Simulation summary

TiTaCSi (R3m)
functional: PBE
V/N: 13.7 Å³/atom

SrFeNC2 (P4/mmm)
functional: PBE
V/N: 12.7 Å³/atom

Mo2 Re1 S8 Ti1 (No. 156), +2% biaxial strain in the (0001) plane
functional: PBE+D3(BJ)
V/N: 18.0 Å³/atom

wurtzite InSb (P63mc), at 3 GPa
functional: PBE+D3
V/N: 33.4 Å³/atom
experiment: InSb (F-43m) at ambient pressure: volume 34.12 Å³/atom (diffraction)